Simulation summary

1. Na5CoSO2 (P4/mmm), -1.5% biaxial strain in the (001) plane: PBE0 max. atomic spin moment m_s 1.943 μB
2. Ca2VNi3O8 (calcium vanadium nickel oxide) (P2/c): PBE+U unit-cell parameter a 5.929 Å, b-axis length 5.113 Å, unit-cell parameter c 12.33 Å, conventional unit-cell parameter β 117.5 degrees
3. wurtzite aluminum antimonide: PET-OMAD-S (machine-learned potential) volume per atom 29.1 Å³/atom; vs observed: AlSb (F-43m): volume = 28.86 Å³/atom (diffraction)
4. Sr2SnZrO6 (strontium tin zirconium oxide) (P4/mmm), at 9 GPa: CHGNet 0.3.0+D3(BJ) (machine-learned potential) volume per atom 13.4 Å³/atom